Calculated properties

When RbCuO [I4/mmm] is calculated with r²SCAN+D3(BJ), the V/N is 21.3 A^3/atom. As measured, RbCuO (I4/mmm) has a volume of 22.04 Å³/atom (diffraction).
We ran evGW0@PBEsol on HfSe$_{2}$ [R$\bar{3}$m] and found that its calculated band gap is 1.28 eV. As measured, HfSe2 (CdI2 type, P-3m1) has a band gap of 1.13 eV (indirect, optical absorption).
When Zn$_{2}$Sc$_{2}$Zr [I4/mmm] (on the lattice of Mg2Sc2Zr) is calculated with GGA-PBEsol, the 300 K lattice-scattering resistivity in the basal plane is 69.26 μΩ cm, the phonon contribution to the c-axis resistivity at 300 K is 124.9 μΩ cm, the electron-phonon coupling constant λ is 0.815 and the 300 K electron mean free path is 2.239 nm.
We ran r²SCAN on Cd3Zn3Se2Te4 [Cm] and found that its heat of formation is -0.60 eV per atom.
We ran HSE06 on Ca2Rh3Li [R-3m] (remark: without LO-TO splitting) and found that its highest optical phonon frequency at Γ is 410 cm^-1.
When BaSiSe3 [C2/m] is calculated with GGA-PBEsol, the bulk elastic modulus is 29 GPa.
We ran RPA@r²SCAN on Li2TlNO4 [I-42m] and found that its heat of formation is -0.90 eV per atom.
We ran HSE06 on beta-PbO2 [P42/mnm] (+2.4% biaxial strain in the (100) plane) (remark: doubtful: the gap is so narrow that the bands may be crossed or inverted) and found that its calculated band gap is 0.12 eV. When unstrained PbO2 (β, P42/mnm) is measured, the optical gap is 1.7 eV.
We ran r²SCAN+D3(BJ) on ZrHf$_{2}$Se$_{4}$Te$_{2}$ [P3m1] and found that its mass density is 6.942 g cm⁻³, its average nearest-neighbor distance is 2.721 angstrom, its a is 3.824 angstrom, its lattice parameter c is 19.25 angstrom and its average of the 6 shortest interatomic distances from the Hf site is 2.726 angstrom.
We ran GGA-PBEsol on alpha-cristobalite SiO2 [P41212] and found that its lowest zone-center optical phonon frequency (negative if imaginary) is 45.36 cm^-1.
We ran PET-MAD-S 1.6 (machine-learned potential) on In$_{7}$PAs$_{4}$Sb$_{2}$ [R3m] and found that its bulk elastic modulus is 52 GPa.
When Ir$_{2}$NiAg$_{2}$ [R$\bar{3}$m] is calculated with optPBE-vdW, the density of states within about 0.2 eV of the Fermi energy is 1.001 states/eV per atom, the spin polarization P close to the Fermi level is -13.52 % and the largest atomic spin magnetic moment is 0.240 μB.